As measured, In0.80Ga0.20N (alloy, P63mc) has a thermal conductivity of 5.1 W/(m K) (film, 302 nm, 295 K, time-domain thermoreflectance) and a thermal conductivity of 5.3 W/(m K) (film, 723 nm, 295 K, time-domain thermoreflectance). With PET-MAD-S 1.6 (machine-learned potential), we obtain for In4GaN5 in R3m a lowest optical phonon at the zone centre (negative if imaginary) of 53.50 cm⁻¹, a mean lattice thermal conductivity at 300 K of 51.74 W/(m K), a lattice thermal conductivity across the c axis at 300 K of 56.90 W/(m K) and a mean lattice thermal conductivity at 300 K with a single isotope of each element of 52.46 W/(m K). With GGA-PBEsol, we obtain for Ba$_2$CaAl in #99 an elastic constant C13 of 11.49 GPa, an elastic constant C33 of 19.12 GPa, an elastic constant C44 of 11.04 GPa, a Drude plasma energy (mean over directions) of 2.909 eV, a Drude plasma energy (in the basal plane) of 3.269 eV and a Drude plasma energy (along c) of 2.001 eV. Calculations on PdAg in Pm-3m with PET-OMAD-S (machine-learned potential) yield a formation energy of 0.02 eV per atom. With BEEF-vdW, we obtain for ZnTe in #181 (under biaxial strain of +2.4% in the (11$\bar{2}$0) plane, other dimensions fixed) a lowest optical phonon at the zone centre (negative if imaginary) of -34.32 cm⁻¹. Calculations on In$_3$Ga$_2$Al$_2$As$_7$ in #119 with r²SCAN yield an electron effective mass of 0.06 electron masses. With SCAN, we obtain for CrGe$_2$ in #69 a volume of 13.5 Å³ per atom. With GGA-PBEsol, we obtain for Mg2Be3STe4 in R3m a lowest optical phonon at the zone centre (negative if imaginary) of 24.34 cm⁻¹. With rev-vdW-DF2, we obtain for Mg$_3$ZnGe$_2$O$_8$ in #164 a theoretical band gap of 2.64 eV. With r²SCAN, we obtain for LaYTl$_2$S$_4$ in #10 (under biaxial strain of +2.4% in the (001) plane, other dimensions fixed) a theoretical band gap of 1.99 eV. Calculations on Ag$_2$CoAl$_3$ in #123 with GGA-PBEsol yield a theoretical band gap of 0.00 eV. With r²SCAN, we obtain for Ca$_2$CdO$_3$ in #164 a lowest optical phonon at the zone centre (negative if imaginary) of 111.8 cm⁻¹, a mean lattice thermal conductivity at 300 K of 8.810 W/(m K), a lattice thermal conductivity across the c axis at 300 K of 10.12 W/(m K), a lattice thermal conductivity along the c axis at 300 K of 6.184 W/(m K) and a mean lattice thermal conductivity at 300 K with a single isotope of each element of 8.969 W/(m K). With PET-MAD-S 1.6 (machine-learned potential), we obtain for LuTaS$_4$ in #15 (uniaxial strain ∥ [001]: +0.5%) an energy relative to the unstrained cell of 0.216 meV/atom and a uniaxial stress, positive in tension of 0.646 GPa.